{"formula": "C14H14CdO8", "sg": "P-1", "xc": "r2SCAN+rVV10", "m_e* at 5° from [1−10] [m₀]": 3.4, "m_e* at 5° from [110] [m₀]": 7.5}
{"formula": "vanadium(III) bromide", "sg": "C2/c", "xc": "r2SCAN+U+rVV10", "electron effective mass along the b axis [m₀]": 22}
{"formula": "Na3Dy2HoS6", "sg": "C2/m", "xc": "r2SCAN", "electron effective mass along the b axis [m₀]": 0.48, "electron effective mass along a [m₀]": 0.48, "electron effective mass perpendicular to the ab plane [m₀]": 0.72}
{"formula": "NiTi2(PO4)3", "sg": "R-3c", "xc": "r2SCAN+U", "m_e* in the ab plane [m₀]": 46, "c-axis electron effective mass [m₀]": 12}
{"formula": "bismuth selenide", "sg": "C2/m", "xc": "r2SCAN+rVV10", "electron effective mass m_e* at 6° from a [m₀]": 0.13, "electron effective mass along the b axis [m₀]": 0.20, "effective electron mass at 6° to the ab-plane normal [m₀]": 0.70, "experimental value": "Bi2Se3 (rhombohedral tetradymite type, R-3m): electron mass = 0.19 m_e (in the basal plane, ARPES)"}
{"formula": "CeNF", "sg": "R-3m", "xc": "r2SCAN", "m_e* in the ab plane [m₀]": 19, "c-axis electron effective mass [m₀]": 33}
{"formula": "RbAcF4", "sg": "P4/mmm", "xc": "r2SCAN", "m_e* in the ab plane [m₀]": 0.54, "c-axis electron effective mass [m₀]": 0.52}
{"formula": "Rb6CaO4", "sg": "P63mc", "xc": "r2SCAN", "m_e* in the ab plane [m₀]": 0.57, "c-axis electron effective mass [m₀]": 0.51}
{"formula": "YBi2S4Cl", "sg": "C2/m", "xc": "r2SCAN+rVV10", "electron effective mass along the b axis [m₀]": 0.21, "m_e* at 17° from [101] [m₀]": 0.27, "m_e* at 8° from [10−1] [m₀]": 0.54}
{"formula": "Na4(O2)F5", "sg": "C2/m", "xc": "r2SCAN", "electron effective mass along the b axis [m₀]": 4.2, "effective electron mass at 15° to the ab-plane normal [m₀]": 6.6}
{"formula": "Cs2MnO4", "sg": "Cc", "xc": "r2SCAN+U", "effective electron mass at 9° to the a* axis [m₀]": 4.9, "electron m* at 9° relative to the c axis [m₀]": 36}
{"formula": "Cs2SnW3O12", "sg": "C2", "xc": "r2SCAN", "electron effective mass along the b axis [m₀]": 2.2, "effective electron mass at 21° to the ab-plane normal [m₀]": 3.0}
{"formula": "Gd2Cu2O2TeSe", "sg": "P4mm", "xc": "r2SCAN", "m_e* in the ab plane [m₀]": 0.33, "c-axis electron effective mass [m₀]": 0.60}
{"formula": "IrSiSe", "sg": "P21/c", "xc": "r2SCAN", "electron effective mass along the b axis [m₀]": 0.37, "effective electron mass at 12° to the ab-plane normal [m₀]": 0.48, "electron effective mass m_e* at 12° from a [m₀]": 0.84}
{"formula": "Co(SCN)2", "sg": "C2/m", "xc": "r2SCAN+rVV10", "effective electron mass at 6° to the a* axis [m₀]": 2.7, "electron m* at 6° relative to the c axis [m₀]": 12, "electron effective mass along the b axis [m₀]": 21}
{"formula": "Na2AgPdCl6", "sg": "P1", "xc": "r2SCAN", "m_e* at 20° from [1−11] [m₀]": 0.95, "effective electron mass at 15° to the a* axis [m₀]": 2.0, "effective electron mass along a direction 3° from [010] [m₀]": 3.0}
{"formula": "Rb2KNi2F7", "sg": "I4/mmm", "xc": "r2SCAN+U", "m_e* in the ab plane [m₀]": 3.0}
{"formula": "C5H3ClN2O2", "sg": "P21/c", "xc": "r2SCAN+rVV10", "electron effective mass along the b axis [m₀]": 3.0, "electron m* at 4° relative to the c axis [m₀]": 4.7, "effective electron mass at 4° to the a* axis [m₀]": 45}
{"formula": "K3Y2RhO6", "sg": "C2/m", "xc": "r2SCAN", "m_e* at 8° from [10−1] [m₀]": 2.6, "electron effective mass along the b axis [m₀]": 9.7, "m_e* along [101] [m₀]": 10}
{"formula": "KBeScTe3", "sg": "Cmcm", "xc": "r2SCAN+rVV10", "electron effective mass along a [m₀]": 0.27, "c-axis electron effective mass [m₀]": 1.6, "electron effective mass along the b axis [m₀]": 2.2}
{"formula": "LiAgCuF6", "sg": "C2/c", "xc": "r2SCAN", "m_e* at 21° from [101] [m₀]": 1.2, "m_e* at 14° from [10−1] [m₀]": 6.2}
{"formula": "C2H8N10", "sg": "P21/c", "xc": "r2SCAN+rVV10", "electron effective mass along the b axis [m₀]": 3.5, "electron effective mass m_e* at 3° from a [m₀]": 3.7, "effective electron mass at 3° to the ab-plane normal [m₀]": 16}
{"formula": "PbCd2MnCl8", "sg": "P2/m", "xc": "r2SCAN+U+rVV10", "m_e* at 15° from [10−1] [m₀]": 1.9, "effective electron mass m*_e (⊥ to that direction) [m₀]": 0.56}
{"formula": "CuAlP2Se6", "sg": "R3", "xc": "r2SCAN+rVV10", "m_e* in the ab plane [m₀]": 0.15, "c-axis electron effective mass [m₀]": 1.7}
{"formula": "CsH2ICl8", "sg": "P-1", "xc": "r2SCAN+rVV10", "m_e* at 5° from [1−10] [m₀]": 0.72, "m_e* at 6° from [110] [m₀]": 3.7, "effective electron mass at 4° to the ab-plane normal [m₀]": 16}
{"formula": "C2H8Cl2MnN4O2", "sg": "Iba2", "xc": "r2SCAN+rVV10", "electron effective mass along a [m₀]": 12}
{"formula": "LaTiSi2O7", "sg": "C2", "xc": "r2SCAN+U", "electron m* at 14° relative to the c axis [m₀]": 11, "effective electron mass at 14° to the a* axis [m₀]": 15, "electron effective mass along the b axis [m₀]": 24}
{"formula": "KCrSnSe4", "sg": "Pm", "xc": "r2SCAN+rVV10", "electron effective mass along a [m₀]": 0.33, "electron effective mass along the b axis [m₀]": 0.52, "electron effective mass perpendicular to the ab plane [m₀]": 3.1}
{"formula": "Ba3LaNp2O9", "sg": "Cm", "xc": "r2SCAN", "electron effective mass along the b axis [m₀]": 23}
{"formula": "KTlTcBr6", "sg": "P-31c", "xc": "r2SCAN+rVV10", "m_e* in the ab plane [m₀]": 6.1, "c-axis electron effective mass [m₀]": 17}
{"formula": "potassium pyrosulfate", "sg": "C2/c", "xc": "r2SCAN", "m_e* at 2° from [101] [m₀]": 0.48, "electron effective mass along the b axis [m₀]": 0.66, "m_e* at 27° from [10−1] [m₀]": 0.68}
{"formula": "K2(NH3)H2", "sg": "Cm", "xc": "r2SCAN+rVV10", "m_e* at 9° from [10−1] [m₀]": 1.1, "electron effective mass along the b axis [m₀]": 1.5, "effective electron mass at 20° to the ab-plane normal [m₀]": 1.5}